First-principles data

CoGeF4 (C2/c, monoclinic) | GGA-PBEsol (remark: without LO-TO splitting) | highest zone-center phonon: 420 cm-1
CSe2 (Pa-3), at 1.5 GPa | rVV10 (remark: without LO-TO splitting) | highest zone-center phonon: 1239 cm-1
HfW2S8 (P-3m1, trigonal) | PET-OMAD-S+D3(BJ) (machine-learned potential) (remark: without LO-TO splitting) | highest zone-center phonon: 531 cm-1
Ge2N2O (Imm2, orthorhombic), biaxial ε∥ = -1%, (100) plane | GGA-PBEsol (remark: without LO-TO splitting) | highest zone-center phonon: 874 cm-1
Pb4ZnS5 (R-3m) | PET-MAD-S 1.6 (machine-learned potential) (remark: without LO-TO splitting) | highest zone-center phonon: 268 cm-1
Mo2Co5Ni (Amm2) | SevenNet-l3i5 (machine-learned potential) (remark: without LO-TO splitting) | highest zone-center phonon: 277 cm-1
AgCuIn4 (C2/m, monoclinic) | GGA-PBEsol (remark: doubtful: it relaxed to a cell whose proportions differ from the given one's by over 8%; without LO-TO splitting) | highest zone-center phonon: 160 cm-1
AuPd2In2 (I4mm, tetragonal) | PET-OMat-S (machine-learned potential) (remark: without LO-TO splitting) | highest zone-center phonon: 188 cm-1
Ba2SnP2 (Immm, orthorhombic) | MACE-MPA-0 (machine-learned potential) (remark: without LO-TO splitting) | highest zone-center phonon: 280 cm-1
NiZn13 (C2/m) | GGA-PBEsol (remark: without LO-TO splitting) | highest zone-center phonon: 252 cm-1
CaAl2Sb (P4/mmm, tetragonal) | optPBE-vdW (remark: without LO-TO splitting) | highest zone-center phonon: 235 cm-1
Cs2LiRhF6 (Fm-3m) | PET-MAD-S 1.6 (machine-learned potential) (remark: without LO-TO splitting) | highest zone-center phonon: 480 cm-1
Ba2YNbO6 (Fm-3m, cubic), uniaxial strain ε = +1% along [111] | GGA-PBEsol (remark: without LO-TO splitting) | highest zone-center phonon: 801 cm-1 [experiment: unstrained Ba2YNbO6 (Fm-3m): highest zone-centre phonon 806 cm⁻¹ (powder, Raman)]
C28H30O2S2 (P-1, triclinic), P = 1 GPa | PET-MAD-S 1.6+D3(BJ) (machine-learned potential) (remark: without LO-TO splitting) | highest zone-center phonon: 3188 cm-1
CdCrRh2 (P4/mmm, tetragonal) | PET-OMat-S (machine-learned potential) (remark: without LO-TO splitting) | highest zone-center phonon: 271 cm-1
Hg2Zn3S2Te3 (R3m, rhombohedral) | MACE-MPA-0 (machine-learned potential) (remark: without LO-TO splitting) | highest zone-center phonon: 263 cm-1
Cd2SbCl (R3m, rhombohedral), keeping the Cd2AsCl lattice | r²SCAN (remark: without LO-TO splitting) | highest zone-center phonon: 213 cm-1
Cs2RbLaF6 (Fm-3m, cubic) | PET-MAD-S 1.6 (machine-learned potential) (remark: without LO-TO splitting) | highest zone-center phonon: 463 cm-1
LiTlGeF6 (F-43m, cubic) | PET-MAD-S 1.6 (machine-learned potential) (remark: without LO-TO splitting) | highest zone-center phonon: 581 cm-1
Ag2CdSiSe4 (Pmn2_1, orthorhombic) | MACE-MPA-0+D3(BJ) (machine-learned potential) (remark: without LO-TO splitting) | highest zone-center phonon: 404 cm-1
Mn13Co2 (C2/m, monoclinic) | PET-OMat-S (machine-learned potential) (remark: without LO-TO splitting) | highest zone-center phonon: 261 cm-1
YPdHg (P-62m, hexagonal) | PET-MAD-S 1.6 (machine-learned potential) (remark: without LO-TO splitting) | highest zone-center phonon: 144 cm-1
C5H5BrNO4Re (P-1, triclinic) | rVV10 (remark: without LO-TO splitting) | highest zone-center phonon: 3224 cm-1
Zr2MnIr2RhAl2 (P-4m2, tetragonal) | MACE-MPA-0 (machine-learned potential) (remark: without LO-TO splitting) | highest zone-center phonon: 293 cm-1